## tetragonal YCo2Ge2 (100) (I4/mmm), 5.8 Å film
GGA-PBEsol results
surface energy γ: 2.05 J m⁻²

## In2Al4PSb5 (P1), neutral In vacancy (next to 1 P and 3 Sb), 24-atom cell, from the pure elements
HSE results
remark: doubtful: it includes the strain energy of another functional's geometry
defect formation enthalpy ΔH_f: 3.34 eV

## tetragonal SrPt2Cd4 (P42/mnm), palladium replacing platinum, 1 in 8
r²SCAN results
substitution energy E_sub: 0.23 eV

## zinc-blende CdS, tungsten replacing cadmium, 1 in 16
r²SCAN results
lattice parameter along the a axis: 5.866 angstrom
avg. dopant–NN distance (4 neighbors): 2.330 angstrom
volume change per atom: -0.870 %

## monoclinic NaAsS2 (C2/c)
HSE results
calculated minimum direct band gap: 2.263 eV
measured: NaAsS2 (P21/c): band gap 2.23 eV

## Ca3Ir2Si4 (C2/m), neutral Ir-on-Ca antisite (15-fold site), 27-atom cell
r²SCAN results
mean outward NN displacement Δr around the defect: -0.015 angstrom
maximum host-atom displacement: 0.208 angstrom

## orthorhombic Rb2CdPb (Cmcm), bismuth replacing lead, 1 in 8
r²SCAN+rVV10 results
calculated maximum gap around the Fermi energy: 0.207 eV
calculated E_gap (HOMO-LUMO): 0.000 eV

## Ti4CuZn, (110) film, about 10 Å thick, with Au for the outermost Cu
GGA-PBEsol results
net magnetic moment μ: 0.23 μB/atom

## tetragonal Hf2Nb2In (I4/mmm), aluminum replacing indium, 1 in 5
r²SCAN+rVV10+SOC results
DOS within ~0.4 eV of E_F: 0.852 states/eV per atom

## rhombohedral Sc2GeTe (R3m), antimony replacing tellurium, 1 in 7
GGA-PBEsol results
substitution energy E_sub: 1.00 eV

## NiCuAl4 (P-3m1), (10-10) surface, 7.3 Å film
r²SCAN results
DOS within ~0.2 eV of E_F: 0.393 states/eV per atom

## beta-CaB4O7, magnesium replacing calcium, 1 in 4
PET-OMat-S (machine-learned potential) results
substitution energy E_sub: 2.30 eV

## monoclinic BaSrBi4S12 (C2/m)
HSE results
mass density: 4.606 g cm⁻³
⟨d_NN⟩: 2.643 angstrom
lattice parameter along the a axis: 15.07 angstrom
lattice parameter b: 11.57 angstrom
unit-cell parameter c: 6.667 angstrom
lattice parameter β (conventional cell): 116.3 °

## Nb2V3Ru3 (Cmmm)
PET-OMat-S (machine-learned potential) results
Voigt–Reuss–Hill shear modulus: 91.46 GPa
VRH Young's modulus: 241.3 GPa
highest phonon frequency at q = 0 for the cell used in the calculation: 285.8 cm-1
E_mix (ref. V5Ru3 and Nb5Ru3, both Cmmm): 43.86 meV/atom
polycrystalline Poisson's ratio ν (Hill average): 0.319
polycrystalline longitudinal elastic wave velocity v_l: 6.188 km s⁻¹

## monoclinic Mg2CdO3 (Cc), neutral hydrogen interstitial, 36-atom cell, from the pure elements
HSE results
remark: doubtful: it includes the strain energy of another functional's geometry
defect formation enthalpy ΔH_f: 1.23 eV

## SrMg2PtGa, (100) film, about 9 Å thick, with Si for the outermost Ga
r²SCAN results
remark: doubtful
DOS within ~0.2 eV of E_F: 0.562 states/eV per atom

## Fe6CoGe (P4/mmm), neutral Fe-on-Ge antisite, 32-atom cell
PBEsol+DMFT results
largest paramagnetic-state d-shell local moment at long times: 2.120 μB
largest unscreened (instantaneous) d-shell local moment: 2.481 μB

## orthorhombic ordered Cd0.125Zn0.875O (Pmm2), neutral zinc vacancy (site 4 of 4), 32-atom cell, from the pure elements
TM results
remark: doubtful: it includes the strain energy of another functional's geometry
defect formation enthalpy ΔH_f: 5.54 eV

## orthorhombic Ta2NbVN4 (Pmm2), neutral niobium vacancy, 32-atom cell, from the pure elements
GGA-PBEsol results
defect formation enthalpy ΔH_f: 4.35 eV

## monoclinic Sc2RuGeSi (C2/m)
HSE results
remark: doubtful: it includes the strain energy of another functional's geometry
formation energy: -1.02 eV/atom

## rhombohedral MgCu2Se2 (11-20) (R-3m), 3.9 Å film
PBEsol+D3 results
E_vac − E_CBM: 3.43 eV

## rhombohedral Cd2Zn3S2Te3 (R3m), neutral sulfur vacancy (next to 1 Cd and 3 Zn), 30-atom cell
HSE results
mean outward NN displacement Δr around the defect: 0.199 angstrom
maximum host-atom displacement: 0.923 angstrom

## tetragonal CaRuO4 (I41/amd), lanthanum replacing calcium, 1 in 6
r²SCAN results
remark: doubtful
substitution energy E_sub: -1.51 eV

## Sr2In2O5, (100) film, about 14 Å thick (on the ordered crystal's own axes), with Pb for the outermost Sr
r²SCAN results
calculated band gap E_g: 2.25 eV